Cs2K4Fe2O5 (C2/m) by r2SCAN+U → maximum integrated spin magnetization within an atomic sphere 3.20 Bohr magnetons
AlCr3VS8 (R3m) by r²SCAN → maximum integrated spin magnetization within an atomic sphere 2.61 Bohr magnetons
ordered CoSb0.5As0.5 (Pmmn) by r²SCAN → maximum integrated spin magnetization within an atomic sphere 0.61 Bohr magnetons
MnPd6Sb2 (C2/m) by r²SCAN → maximum integrated spin magnetization within an atomic sphere 4.16 Bohr magnetons
FePtO2 (R-3m) by r2SCAN+U → maximum integrated spin magnetization within an atomic sphere 3.92 Bohr magnetons
WFe4Al3 (P4/mmm) by r²SCAN → maximum integrated spin magnetization within an atomic sphere 2.22 Bohr magnetons
AgRuF5 (C2/c) by r²SCAN → maximum integrated spin magnetization within an atomic sphere 1.13 Bohr magnetons, avg. spin splitting (VBM − 1 eV to VBM) 0.026 eV, average spin splitting within 1 eV above the conduction band minimum 0.008 eV, energy of the most stable non-altermagnetic spin configuration with respect to the most stable altermagnetic one 0.1 meV per magnetic atom
cubic double perovskite Sr2NiWO6 by r2SCAN+U → maximum integrated spin magnetization within an atomic sphere 1.71 Bohr magnetons; vs experiment: Sr2NiWO6 (I4/m): ordered moment 1.9 μB (for Ni, give or take 0.2, at 1.5 K, by neutron diffraction, on a powder)
Ge2VSe4 (R-3m) by r2SCAN+rVV10 → maximum integrated spin magnetization within an atomic sphere 1.77 Bohr magnetons
Ti2PdCu3 (C2/c) by r²SCAN → maximum integrated spin magnetization within an atomic sphere 0.35 Bohr magnetons, avg. spin splitting (VBM − 1 eV to VBM) 0.028 eV, average spin splitting within 1 eV above the conduction band minimum 0.032 eV, energy of the most stable non-altermagnetic spin configuration with respect to the most stable altermagnetic one 0.0 meV per magnetic atom
Fe2CoGaC (C2/m) by r²SCAN → maximum integrated spin magnetization within an atomic sphere 2.26 Bohr magnetons
V2PtGe (P4/mmm) by r²SCAN → maximum integrated spin magnetization within an atomic sphere 1.49 Bohr magnetons, avg. spin splitting (VBM − 1 eV to VBM) 0.181 eV, average spin splitting within 1 eV above the conduction band minimum 0.21 eV, maximum current spin polarization 20 %
Ra2SrOsO6 (I4/m) by r²SCAN → maximum integrated spin magnetization within an atomic sphere 0.87 Bohr magnetons
MnInSn2S5 (P21) by r2SCAN+rVV10 → maximum integrated spin magnetization within an atomic sphere 3.51 Bohr magnetons, energy of the most stable non-altermagnetic spin configuration with respect to the most stable altermagnetic one -159 meV per magnetic atom
CeZn3 (Cmcm) by r²SCAN → maximum integrated spin magnetization within an atomic sphere 0.92 Bohr magnetons
Ba2TiMoO6 (I4/mmm) by r2SCAN+U → maximum integrated spin magnetization within an atomic sphere 1.05 Bohr magnetons
CsCoF6 (C2/m) by r2SCAN+U → maximum integrated spin magnetization within an atomic sphere 1.57 Bohr magnetons
quasi-skutterudite Ce3Ru4Sn13 by r²SCAN → maximum integrated spin magnetization within an atomic sphere 0.94 Bohr magnetons, energy of the most stable non-altermagnetic spin configuration with respect to the most stable altermagnetic one -19 meV per magnetic atom
CrAl2 (Cmcm) by r²SCAN → maximum integrated spin magnetization within an atomic sphere 2.29 Bohr magnetons
Sc3MnNi2 (P4/mmm) by r²SCAN → maximum integrated spin magnetization within an atomic sphere 3.94 Bohr magnetons
Pb2MnO4 (P-421c) by r2SCAN+U → maximum integrated spin magnetization within an atomic sphere 2.61 Bohr magnetons, energy of the most stable non-altermagnetic spin configuration with respect to the most stable altermagnetic one -0.8 meV per magnetic atom
Zr2FeGa8 (P4/mmm) by r²SCAN → maximum integrated spin magnetization within an atomic sphere 1.58 Bohr magnetons
Cs3Y2PaSe6 (C2/m) by r2SCAN+rVV10 → maximum integrated spin magnetization within an atomic sphere 1.18 Bohr magnetons
Co2Se3 (P-31c) by r²SCAN → maximum integrated spin magnetization within an atomic sphere 2.00 Bohr magnetons